compound & symmetry & system & expt. & functional & remark & result \\
\hline
RbScTe2 & R-3m & Bi substituting for Te, 1 in 14 & - & DFT-r2SCAN & doubtful: the k-mesh, or the interpolation on it, may be too coarse & energy of substitution 2.48 eV \\
MgSbTe$_2$Br & C2/m & - & - & DFT-r2SCAN & - & formation energy -0.76 eV per atom \\
delafossite CuAlO$_2$ & R$\bar{3}$m & substitutional Pb on the Cu site (Pb$_{Cu}$), 11.1% Pb substitution & - & DFT-HSE06 & - & computed ε(lowest unoccupied) − ε(highest occupied) 0.000 eV \\
La$_6$Sc$_3$Pd$_2$Ir$_{10}$Sb$_9$ & C222 & two solute atoms near each other & - & PET-OMat-S (machine-learned potential) & - & energy change ΔE on forming the pair from isolated defects -0.229 eV \\
CaGe2 & P-3m1 & neutral Ge vacancy (site 3 of 4), 36-atom cell & - & r2SCAN+SOC & - & N(E) within ~0.4 eV of E$_F$ 0.181 states/eV per atom \\
Zr$_4$ZnIn & C2/m & - & - & BEEF-vdW & - & N(E) within ~0.2 eV of E$_F$ 0.908 states/eV per atom \\
Co$_2$PdNi & P$\bar{6}$m2 & - & - & EAM (force field) & - & c$_{44}$ 47.69 GPa; polycrystalline Poisson's ratio ν (Hill average) 0.349; aggregate compressional wave velocity V$_P$ 4.947 km/s; v$_t$ (polycrystal) 2.382 km/s; Debye temperature from elastic constants 346.5 K \\
ZrS$_2$ & R$\bar{3}$m & isolated sheet, 2 monolayers & ZrS2 (P-3m1): ionisation energy = 6.9 eV (single crystal, (001) face, photoemission threshold) & r2SCAN+D3(BJ) & - & ionization potential (IP) 6.77 eV \\
Au$_4$Ag & C2/m & - & - & DFT-r2SCAN & - & N(E) within ~0.4 eV of E$_F$ 0.259 states/eV per atom \\
δ-WN & - & substitutional Mg on the W site (Mg$_{W}$), 1 of 18 replaced & - & optB88-vdW & - & N(E) within ~0.4 eV of E$_F$ 0.473 states/eV per atom \\
Rb3IrO4 & I4/mmm & Pt substituting for Ir, 1 in 4 & - & PET-OMat-S (machine-learned potential) & - & energy of substitution 1.10 eV \\
PtCu3 & Pm-3m & As substituting for Cu, 1 in 24 & - & DFT-PBEsol & - & N(E) within ~0.4 eV of E$_F$ 0.357 states/eV per atom \\
4H-SiC & P63mc & - & band gap = 3.25 eV (4H, 300 K) & DFT-HSE06 & - & computed largest spacing between adjacent energy levels near the Fermi level 3.147 eV; computed ε(lowest unoccupied) − ε(highest occupied) 3.147 eV \\
Sr$_2$TiCrO$_6$ & Fm$\bar{3}$m & neutral interstitial Li (Li$_{i}$), 40-atom supercell & - & DFT-HSE06 & doubtful: the run may have ended in a false, metastable or unconverged electronic or spin state & N(E) within ~0.4 eV of E$_F$ 0.081 states/eV per atom; spin polarization ratio near the Fermi energy 100 %; maximum local spin moment 2.037 μ_B \\
Y$_8$PtSe$_3$S$_4$ & R$\bar{3}$m & neutral S-on-Se antisite defect (S$_{Se}$), 32-atom host supercell, chemical potentials taken from the elemental phases & - & DFT-HSE06 & doubtful: it includes the strain energy of another functional's geometry & formation energy -0.35 eV \\
Mg$_{25}$Mn$_2$Se$_{27}$ & I$\bar{4}$m2 & pair arrangement: intermediate & - & DFT-r2SCAN & - & computed largest spacing between adjacent energy levels near the Fermi level 2.843 eV; computed ε(lowest unoccupied) − ε(highest occupied) 2.843 eV \\
TiW$_3$ & Immm & - & - & DFT-r2SCAN & - & volume per atom 15.8 A^3/atom \\
Sr2LaCoMnO7 & I4mm & - & - & HSEsol & - & maximum local spin moment 2.650 μ_B \\
(110)-oriented WIr$_2$Al surface & P4/mmm & 10.0 Å slab & - & PET-MAD-S 1.6 (machine-learned potential) & - & specific surface energy 3.02 J/m^2 \\
HfTa$_2$Ge$_2$ & P4/mbm & - & - & DFT (LDA) & - & computed E$_{gap}$ 0.00 eV \\
BaCO3 & Ama2 & K substituting for Ba, 12.5% K & - & DFT-PBEsol & - & average distance from the dopant site to its 6 nearest neighbors 2.849 Å; per-atom volume change ΔV/V$_0$ 0.250 % \\
LaPt & Cmcm & neutral Pt monovacancy (V$_{Pt}$), 24-site supercell, μ_La at the La-rich limit & - & OFR2 & doubtful: it includes the strain energy of another functional's geometry & formation energy -0.05 eV \\
Ti$_3$RuCu$_2$ & P4/mmm & neutral Ru monovacancy (V$_{Ru}$), 24-atom host supercell, chemical potentials taken from the elemental phases & - & r2SCAN+D3(BJ) & doubtful: it includes the strain energy of another functional's geometry & formation energy 3.21 eV \\
(101)-oriented ZrTa$_2$Fe$_3$ surface & P4/mmm & 11.6 Å slab & - & DFT-r2SCAN & - & specific surface energy 2.66 J/m^2 \\
Cd5STeSe3 & Pm & - & - & PET-OMat-S (machine-learned potential) & - & v$_t$ (polycrystal) 1.708 km/s; Debye temperature from elastic constants 183.1 K \\
fcc Pt & - & substitutional Nb dopant (Nb$_{Pt}$), 12.5% Nb substitution & - & DFT-PBEsol & - & N(E) within ~0.4 eV of E$_F$ 0.971 states/eV per atom \\
Cs$_2$GeCl$_4$Br$_2$ & I4/mmm & - & - & DFT-PBEsol & without LO-TO splitting & highest Γ-point phonon frequency 294 cm^-1 \\
WAl$_5$ & P6$_3$22 & substitutional Mo on the W site (Mo$_{W}$), 1 of 6 replaced & - & DFT-r2SCAN & - & N(E) within ~0.4 eV of E$_F$ 0.183 states/eV per atom \\
Zn6S5Se & P31m & (10-10) surface, 11.4 Å film & - & DFT-HSE06 & - & mean nearest-neighbour (NN) spacing 2.310 Å; vertical distance between the film's topmost and bottommost nuclei 9.924 Å; separation of the closest pair of atoms 2.246 Å \\
Ti$_3$Mo$_2$Al$_2$C$_3$ & R3m & neutral Al monovacancy (V$_{Al}$) (next to 6 Al and 6 Ti), 40-atom supercell & - & DFT-r2SCAN & - & N(E) within ~0.4 eV of E$_F$ 0.519 states/eV per atom \\
FeCo$_5$Al$_6$ & Cmmm & neutral Fe-on-Co antisite defect (Fe$_{Co}$) (site 2 of 3), 36-atom supercell & - & DFT (LDA) & - & N(E) within ~0.4 eV of E$_F$ 0.578 states/eV per atom \\
Y2RuFe3 & P63/mmc & (10-10) surface, 13.1 Å film & - & DFT-PBEsol & - & specific surface energy 1.61 J/m^2 \\